Simulation summary

1. orthorhombic Cs2HgSn3S8 (P212121): rev-vdW-DF2 volume 30 Å³ per atom [expt.: volume 30.25 Å³/atom (293 K, diffraction)]
2. rock-salt sodium bromide: r2SCAN+D3 volume 26 Å³ per atom [expt.: volume 26.65 Å³/atom (305 K, diffraction)]
3. beta′-Ni2TiAl: vdW-DF-cx volume 12 Å³ per atom
4. Heusler Ni2TiSn: PBE volume 14 Å³ per atom [expt.: volume 14.11 Å³/atom (diffraction)]
5. hercynite (iron aluminate): revTPSS volume 10 Å³ per atom [expt.: volume 9.69 Å³/atom (diffraction)]
6. cubic CuV2S4 (Fd-3m): SCAN volume 17 Å³ per atom
7. trigonal MnBr2 (manganese bromide) (P-3m1): PET-OMATPES (a learned potential that was trained on r2SCAN), at its own relaxed structure and not DFT's volume 28 Å³ per atom
8. bowieite (rhodium(III) sulfide): r2SCAN+rVV10 volume 16 Å³ per atom [expt.: volume 15.54 Å³/atom (diffraction)]
9. CrB-type HfPt: r2SCAN+D3 volume 18 Å³ per atom [expt.: HfPt (Pm-3m): volume 16.85 Å³/atom (diffraction)]
10. PtS (P42/mmc): rVV10 volume 19 Å³ per atom [expt.: volume 18.36 Å³/atom (diffraction)]
11. CoS2 (Pa-3): PBE+D3 volume 13 Å³ per atom [expt.: volume 14.16 Å³/atom (295 K, diffraction)]
12. Ba6Ge25 clathrate: r2SCAN+D3 volume 25 Å³ per atom
13. Mn5Si3O12 (Ia-3d): vdW-DF3-opt2 volume 10 Å³ per atom [expt.: volume 10.40 Å³/atom (diffraction)]
14. tetragonal Sr2ZnSn2OS6 (P-421m): SCAN volume 25 Å³ per atom
15. perovskite potassium magnesium fluoride (Pm-3m): r2SCAN volume 13 Å³ per atom [expt.: volume 12.67 Å³/atom (diffraction)]
16. powellite (calcium molybdate): r2SCAN+D4 volume 13 Å³ per atom [expt.: volume 12.99 Å³/atom (298 K, diffraction)]
17. Mn5Si3-type Zr5Si3: revPBE volume 20 Å³ per atom [expt.: volume 18.71 Å³/atom (diffraction)]
18. skutterudite PrRu4P12: r2SCANh volume 15 Å³ per atom
19. FeB-type YNi: r2SCAN+D3 volume 20 Å³ per atom [expt.: volume 20.34 Å³/atom (diffraction)]
20. KSb (P21/c): B3LYP volume 41 Å³ per atom [expt.: volume 37.39 Å³/atom (diffraction)]
21. monoclinic V6O13 (hexavanadium tridecaoxide) (C2/m): AM05 volume 11 Å³ per atom [expt.: volume 11.49 Å³/atom (diffraction)]
22. monoclinic ZrO2 (P21/c): PBE+D3 volume 12 Å³ per atom [expt.: volume 11.73 Å³/atom (298 K, diffraction)]
23. CuH (P63mc): HSEsol volume 8 Å³ per atom [expt.: volume 8.36 Å³/atom (diffraction)]
24. La2MgTiO6 (P21/c): rVV10 volume 13 Å³ per atom [expt.: volume 12.10 Å³/atom (diffraction)]
25. rhombohedral Zn2In2S5 (R3m): PBE0 volume 22 Å³ per atom [expt.: volume 22.00 Å³/atom (diffraction)]
26. alpha-selenium dioxide: PET-OMATPES (a learned potential that was trained on r2SCAN), at its own relaxed structure and not DFT's volume 15 Å³ per atom [expt.: volume 14.75 Å³/atom (286 K, diffraction)]
27. ferroelectric tin thiohypodiphosphate: HSEsol volume 23 Å³ per atom [expt.: volume 22.86 Å³/atom (diffraction)]
28. rock-salt sodium iodide: HSE06+D3 volume 31 Å³ per atom [expt.: volume 33.90 Å³/atom (diffraction)]
29. Gd5Si3 (P63/mcm): vdW-DF2 volume 27 Å³ per atom [expt.: volume 25.19 Å³/atom (diffraction)]
30. orthorhombic InI (indium(I) iodide) (Cmcm): LAK volume 44 Å³ per atom [expt.: volume 37.20 Å³/atom (diffraction)]
31. tetragonal Bi2O2Se (bismuth oxyselenide) (I4/mmm): vdW-DF-cx volume 18 Å³ per atom [expt.: volume 18.49 Å³/atom (diffraction)]
32. zinc-blende mercury telluride: MS2 volume 34 Å³ per atom [expt.: volume 33.50 Å³/atom (diffraction)]